{"compound": "RbIn₂AsF₆", "space_group": "F-43m, #216", "method": "r2SCAN+rVV10", "ΔHf [eV atom⁻¹]": -2.1}
{"compound": "CaNi₂Si₂", "space_group": "I4/mmm, #139", "system": "wavelength: 633, thickness: 10", "method": "PBEsol, for the best-conducting or the mean polarisation", "remark": "above a zero of ε1 at 2.56 eV that is too damped to count", "lowest plasmon energy (best-conducting or mean polarization) [eV]": 16.26}
{"compound": "Cs2HfI6", "space_group": "Fm-3m", "method": "r2SCAN+rVV10", "electron effective mass [mₑ]": 1.22}
{"compound": "CdZn(CO₃)₂", "space_group": "P-1, #2", "method": "r²SCAN", "shear modulus μ [GPa]": 43, "Young's modulus [GPa]": 115}
{"compound": "HgInBSe₄", "space_group": "I-4, #82", "method": "r²SCAN", "ΔHf [eV atom⁻¹]": -0.4}
{"compound": "RhOF", "space_group": "Pmn21", "method": "r²SCAN", "r2SCAN electronic dielectric constant": 11.73}
{"compound": "SrCa₇Pd₂", "space_group": "C2/m, #12", "method": "r²SCAN", "mean absorption cross section per unit volume of a small sphere in water at wavelengths from 700 to 1350 nm [μm² per μm³]": 5.6, "mean absorption cross section per unit volume of a small sphere in water at wavelengths from 400 to 700 nm [μm² per μm³]": 59.9}
{"compound": "LiCuAs", "space_group": "F-43m", "method": "r²SCAN", "average volume per atom [Å³ per atom]": 16}
{"compound": "CsPd₄CdP₂", "space_group": "P4/mmm, #123", "method": "r²SCAN", "computed band gap [eV]": 0.0}
{"compound": "Cd2At2IO9(IO3)", "space_group": "P21", "method": "r2SCAN+D4", "D_calc [g cm⁻³]": 6.59}
{"compound": "Ac₃CuSnO₇", "space_group": "P6₃, #173", "method": "r²SCAN", "computed minimum direct band gap [eV]": 1.55}
{"compound": "Li₃ZrP₂", "space_group": "P-3m1, #164", "method": "isotropic Eliashberg theory in PBEsol", "superconducting Tc within the isotropic approximation to Eliashberg theory [K]": 1.1}
{"compound": "SrTa₂O₆", "space_group": "P-31m, #162", "method": "r²SCAN", "D_calc [g cm⁻³]": 6.98, "energy above the convex hull of competing phases [meV per atom]": 36, "cohesive energy per atom [eV atom⁻¹]": 7.12}
{"compound": "Mg₃Ag₁₂Cd₃Al₂", "space_group": "R-3m, #166", "method": "r²SCAN", "mean imaginary relative permittivity ε″ due to interband transitions in the 800–2500 nm range": 16.4, "mean absorption cross section per unit volume of a small sphere in water at wavelengths from 700 to 1350 nm [μm² per μm³]": 1.2, "mean absorption cross section per unit volume of a small sphere in water at wavelengths from 400 to 700 nm [μm² per μm³]": 20.4}
{"compound": "ThO2", "space_group": "Fm-3m", "method": "HSE", "computed minimum direct band gap [eV]": 6.22, "experiment": "band gap = 5.4 eV (fluorite (cubic), single crystal, spectroscopic ellipsometry)"}
{"compound": "CuSiAsS", "space_group": "Pca21", "method": "HSE", "computed minimum direct band gap [eV]": 2.14}
{"compound": "CuBe2BS4", "space_group": "Pmn21", "method": "r²SCAN", "average volume per atom [Å³ per atom]": 14}
{"compound": "AsSI", "space_group": "P2₁/c, #14", "method": "HSE06+D3", "ΔHf [eV atom⁻¹]": -0.2}
{"compound": "Mg₃GaN", "space_group": "Pm-3m, #221", "method": "GGA-PBEsol", "average volume per atom [Å³ per atom]": 15}
{"compound": "Na₂TiSe₂S", "space_group": "Pmmn, #59", "method": "r2SCAN+rVV10", "D_calc [g cm⁻³]": 3.53, "energy above the convex hull of competing phases [meV per atom]": 9, "cohesive energy per atom [eV atom⁻¹]": 4.01}
{"compound": "Na₄MgW₃O₁₂", "space_group": "Cc, #9", "method": "r2SCAN+rVV10", "average volume per atom [Å³ per atom]": 14}
{"compound": "In₂Se₃", "space_group": "Cc, #9", "method": "DD-r2SCANH with spin-orbit coupling", "DD-r2SCANH minimum direct gap minus fundamental gap [eV]": 0.00}
{"compound": "Cu₃S₄", "space_group": "P-3m1, #164", "method": "r²SCAN", "magnetic moment [μB/atom]": 0.0}
{"compound": "LiSi5S", "space_group": "P-3m1", "method": "r2SCAN+rVV10", "D_calc [g cm⁻³]": 2.21, "energy above the convex hull of competing phases [meV per atom]": 42, "cohesive energy per atom [eV atom⁻¹]": 4.50}